ilmenite-type MnTiO3 / SCAN / calculated smallest direct band-gap energy Eg,dir: 1.96 eV
Sr2ZnSn2OS6 (space group #113), using the r²SCAN-relaxed structure / G0W0 from r²SCAN / calculated smallest direct band-gap energy Eg,dir: 3.79 eV [expt.: band gap = 3.52 eV]